First-principles data

Crystal  Space group  Case  Method  Result  expt.
In$_{7}$P$_{2}$As$_{3}$Sb$_{2}$  R3m  ε = -2.25% along [1$\bar{1}$00], all other strain components zero  PBE0+SOC  theoretical band gap 0.26 eV  -
CuInSe2  P-4m2  -1.5% biaxial strain in the (001) plane  rSCAN  volume 24.3 Å³/atom  unstrained CuInSe2 (I-42d): volume = 24.24 Å³/atom (diffraction)
Sc$_{2}$S$_{2}$Te  Immm  -  PET-OMAD-S (machine-learned potential)  lowest optical phonon at the zone centre (negative if imaginary) 47.31 cm⁻¹; mean lattice thermal conductivity at 300 K 5.588 W/(m K); mean lattice thermal conductivity at 300 K with a single isotope of each element 5.637 W/(m K)  -
CsLaPbF$_{6}$  P3  -  DFT (r2SCAN)  lowest optical phonon at the zone centre (negative if imaginary) 37.91 cm⁻¹; mean electronic relative permittivity 2.823; long-wavelength refractive index (mean over directions) 1.680; birefringence (extraordinary less ordinary index) 0.021  -
Ta2MoSi2  P4/mbm  -  hybrid DFT (HSE06)  formation energy -0.57 eV/atom  -
CaB$_{2}$HfO$_{6}$  R$\bar{3}$c  (0001) in-plane biaxial strain of -3.6%, no out-of-plane cell relaxation  DFT (PBEsol)  lowest optical phonon at the zone centre (negative if imaginary) 15.79 cm⁻¹; mean electronic relative permittivity 3.478; long-wavelength refractive index (mean over directions) 1.865; birefringence (extraordinary less ordinary index) -0.103  -
Ca3BBiO3  P63/mmc  on the lattice of Ca3BSbO3  DFT (r2SCAN)  static dielectric constant 12.5  -
TiWAl  I4mm  -  DFT (r2SCAN)  volume 15.8 Å³/atom  -